Calculated properties

According to LDA, monoclinic AlB₂N₂As (space group Cm) has a cell volume per atom of 13.6 Å³ per atom.

At the PBEsol level, rutile PtO2 (space group P42/mnm) shows a Fermi-level density of states of 0.508 states/eV per atom.

At the optB88-vdW level, rock salt germanium monosulfide (space group Fm3̄m) shows an elastic Debye temperature θ_D of 401.0 K.

At the PBE level, Pb6HgZnS8 (space group P2/m) shows a directionally averaged hole effective mass (harmonic mean) of 0.627 m_0.

At the PBEsol level, ZnCo2Ge (space group Fm-3m) (remark: doubtful) shows a ρ of 9.375 g/cm^3, a nearest-neighbor distance averaged over all atoms of 2.451 angstrom, a lattice parameter a of 5.660 angstrom and an average distance from the Zn site to its 8 nearest neighbors of 2.451 angstrom. In experiments on it, a = 5.74 Å (MnCu2Al type).

At the PBE level, rock salt gallium nitride shows a cell volume per atom of 9.7 Å³ per atom. As measured, GaN (P63mc) has a volume of 11.52 Å³/atom (diffraction).

According to PBEsol, a sheet of InCl3 has an electron effective mass m* of 0.75 m_0.

According to LDA, orthorhombic Ag₅NiSn₂ (space group Pmm2) has a mean density of states in a window of roughly ±0.2 eV centred on E_F of 0.333 states/eV per atom.

According to PBE, trigonal ordered Ta₁.₅Nb₁.₅RuC₂ (space group P3̄m1) (uniaxial strain ∥ [11̄00]: -2%) has a mean density of states in a window of roughly ±0.4 eV centred on E_F of 0.566 states/eV per atom, a strain energy per atom of 5.812 meV/atom and a σ (uniaxial, tension positive) of -7.076 GPa.

According to PBE+D3(BJ), hexagonal WSeTe (space group P6₃mc) ((0001) in-plane biaxial strain of -1.5%) has a strain energy per atom of 6.192 meV/atom and a half-trace of the in-plane stress tensor (compression negative) of -3.100 GPa.

According to PBE, rhombohedral ZnTlGaO₄ (space group R3m) (uniaxial strain ∥ [112̄0]: +1%) (remark: doubtful) has a directionally averaged hole effective mass (harmonic mean) of 0.517 m_0.

At the PBE level, monoclinic ordered Sc₀.₈₇₅In₀.₁₂₅N (space group C2/m) shows a directionally averaged hole effective mass (harmonic mean) of 0.413 m_0.

At the RPBE level, trigonal ordered InP₀.₂₅As₀.₂₅Sb₀.₅ (space group P3m1) ((0001) in-plane biaxial strain of -0.75%) shows a calculated band gap E_g of 0.00 eV.

According to PBE, rhombohedral Sc₂FeBiO₆ (space group R3) has a directionally averaged hole effective mass (harmonic mean) of 2.642 m_0 and a maximum spin magnetic moment on a single atom of 4.017 Bohr magnetons.

At the SevenNet-l3i5 (machine-learned potential) level, triclinic TaSbO₅ (space group P1) (ordered, space group P1, 67% unlike pairs) shows an elastic Debye temperature θ_D of 463.4 K.

According to PET-OMat-S+D3(BJ) (machine-learned potential), orthorhombic ordered Ga₀.₅Al₀.₅P₀.₅Sb₀.₅ (space group Pmm2) ((010) in-plane biaxial strain of +1%) has a cell volume per atom of 24.6 Å³ per atom.

According to r²SCAN, rhombohedral NaLuSe₂ (space group R3̄m) (in the unit cell of NaLuS₂) (remark: without LO-TO splitting) has a highest Γ-point phonon frequency of 229 1/cm.

At the HSE06@PBE level, Mg2GeSiO6 (space group R3) shows a calculated band gap E_g of 6.20 eV.

At the PBEsol level, Hf2TiO6 (space group I4/mmm) (on the lattice of Hf2ZrO6) shows a calculated band gap E_g of 1.34 eV.

According to PBE+U, Ca₂CoOsO₆ double perovskite has a formation energy of -2.29 eV/atom.

At the PBEsol level, tetragonal CoRuGeSi (space group P4mm) ((110) in-plane biaxial strain of -1%) shows a lattice parameter a of 3.114 angstrom, a c of 5.182 angstrom, a ρ of 8.619 g/cm^3, a nearest-neighbor distance averaged over all atoms of 2.349 angstrom, a min. Co–1NN distance of 2.314 angstrom and a largest Co–ligand distance in the first coordination shell of 2.348 angstrom.

At the LDA level, Mg2CdO3 (space group C2/m) (-1.5% biaxial strain in the (100) plane) shows a calculated band gap E_g of 2.15 eV.

At the PBEsol level, cubic TaMn₂Al (space group Fm3̄m) shows a frequency of the lowest Γ-point optical mode (negative values denote imaginary frequencies) of 223.2 1/cm.

At the PBEsol level, Sc2V2PdCu (space group P4/mmm) shows a formation energy of -0.02 eV/atom.

According to PBE+U, tetragonal BaLuNi₂O₅ (space group P4/mmm) has a lattice parameter a of 3.857 angstrom and a c of 7.575 angstrom.

At the PBE level, trigonal CoPtNi₄Cu₂ (space group P3m1) (at p = 2.5 GPa) shows a magnetic moment per atom of 0.55 μB per atom.

According to PBE, cubic Mn₁₅Fe₈B₆ (space group Fm3̄m) has a formation energy of -0.20 eV/atom.

At the PBEsol level, fcc copper (remark: doubtful) shows a longitudinal sound speed in the polycrystalline material of 5.246 km s⁻¹, a S-wave velocity of the polycrystalline material of 2.572 km s⁻¹ and an elastic Debye temperature θ_D of 384.0 K. In experiments on it, the longitudinal speed of sound is 4560 m/s, the transverse speed of sound is 2.325 km/s (298 K, annealed) and the Debye temperature is 315 K (fcc).

According to PBE, cubic neodymium monosulfide (space group Fm3̄m) has a lattice parameter a of 5.783 angstrom, a ρ of 6.055 g/cm^3, a nearest-neighbor distance averaged over all atoms of 2.892 angstrom, a min. S–1NN distance of 2.892 angstrom and a largest S–ligand distance in the first coordination shell of 2.892 angstrom. Experiment gives it a = 5.69 Å and a density of 6.36 g/cm³ (cubic, theoretical density).

According to PBE+D3(BJ), monoclinic ordered W₀.₂₅Mo₀.₇₅S₁.₂₅Se₀.₇₅ (space group Pm) (uniaxial strain ∥ [010]: +2%) has a strain energy per atom of 4.334 meV/atom and a σ (uniaxial, tension positive) of 3.740 GPa.

At the r2SCAN+D3(BJ) level, trigonal Hf₂ZrS₅Se (space group P3m1) ((0001) in-plane biaxial strain of +1.5%) shows a strain perpendicular to the (0001) plane of -0.663 %.

According to MACE-MPA-0 (machine-learned potential), tetragonal Sr₂TiRuO₆ (space group I4/m) ((001) in-plane biaxial strain of -0.8%) has a cell volume per atom of 12.4 Å³ per atom.